Calculated properties

r²SCAN predicts that LaY<sub>4</sub>Se<sub>5</sub>(11-20) surface (R-3m) (t<sub>film</sub> = 8.1 Å) has a work function Φ of 2.74 eV.
GGA-PBEsol predicts that an As dopant on a P site (As<sub>P</sub>) in InB<sub>4</sub>N<sub>4</sub>P (R3m) (dopant: As, 25%) has a density of states N(E) averaged over approximately E<sub>F</sub> ± 0.4 eV of 0.160 states/eV per atom.
r²SCAN predicts that a neutral Al vacancy (next to 6 Al, 6 Ni and 2 Pt) in PtNi3Al4 (I4/mmm) (32-atom cell, from the pure elements) has an E<sub>form</sub> of 2.37 eV.
DFT-LDA predicts that KZnSb(11-20) surface (P-6m2) (t<sub>film</sub> = 6.7 Å) has a VBM depth below vacuum of 3.88 eV.
r²SCAN gives CoCuSn<sub>6</sub> (R-3) a density of states N(E) averaged over approximately E<sub>F</sub> ± 0.2 eV of 0.537 states/eV per atom.
r²SCAN gives Ni<sub>3</sub>Ge<sub>4</sub> (C2/m) a ΔE<sub>f</sub> of -0.19 eV/atom.
HSE predicts that chalcopyrite-type silver iron sulfide has a calculated widest DOS gap near the Fermi level E<sub>F</sub> of 1.914 eV, a calculated energy gap between occupied and unoccupied states of 1.914 eV and a maximum site-projected spin moment of 3.793 μB. Measurements on AgFeS2 (I-42d) find a band gap of 0.88 eV (nanostructure, optical measurements on nanowire ensembles).
GGA-PBEsol gives Ni<sub>5</sub>SbGe<sub>2</sub>S<sub>8</sub> (P-42m) (middle pair) a density of states N(E) averaged over approximately E<sub>F</sub> ± 0.4 eV of 0.699 states/eV per atom.
GGA-PBEsol predicts that the (110) surface of ε-Ti2N (P42/mnm) (6.9 Å film) has a surface formation energy of 2.68 J m-2.
r²SCAN gives a slab model of the (10-10) surface of Sc<sub>6</sub>Zr<sub>2</sub>Ag (about 15 Å thick, orientation given in the ordered crystal's axes, with yttrium in place of the outermost scandium) a density of states N(E) averaged over approximately E<sub>F</sub> ± 0.2 eV of 1.272 states/eV per atom.
GGA-PBEsol predicts that a Hf dopant on a Zr site (Hf<sub>Zr</sub>) in Zr<sub>2</sub>V<sub>3</sub>Ru (P6<sub>3</sub>/mmc) (substitution level 1/12) has a density of states N(E) averaged over approximately E<sub>F</sub> ± 0.4 eV of 1.035 states/eV per atom.
PET-OMat-S (machine-learned potential) gives neutral P on the As site (P<sub>As</sub>) in B<sub>6</sub>P<sub>2</sub>AsSb<sub>3</sub> (P3m1) (48-atom supercell, referenced to the pure elements) an E<sub>form</sub> of -0.52 eV.
BEEF-vdW gives a Fe dopant on a vanadium site (Fe<sub>V</sub>) in MgV<sub>2</sub>P<sub>2</sub>O<sub>10</sub> (C2/m) (substitution level 1/6) a net spin magnetisation per cell of 8.999 μB and a maximum site-projected spin moment of 3.437 μB.
r²SCAN predicts that rock-salt thulium monosulfide(001) surface (t<sub>film</sub> = 5.5 Å) (remark: doubtful: the average over energy may be far from the value at the Fermi level itself, and can even change the other way) has a density of states N(E) averaged over approximately E<sub>F</sub> ± 0.2 eV of 2.796 states/eV per atom.
PET-OMat-S (machine-learned potential) predicts that Ta<sub>4</sub>Mo<sub>5</sub> (Fmmm) has a ΔE<sub>f</sub> of -0.13 eV/atom.
vdW-DF2 predicts that CuAsSe(100) surface (Pnma) (t<sub>film</sub> = 17.4 Å) has a density of states N(E) averaged over approximately E<sub>F</sub> ± 0.2 eV of 0.096 states/eV per atom.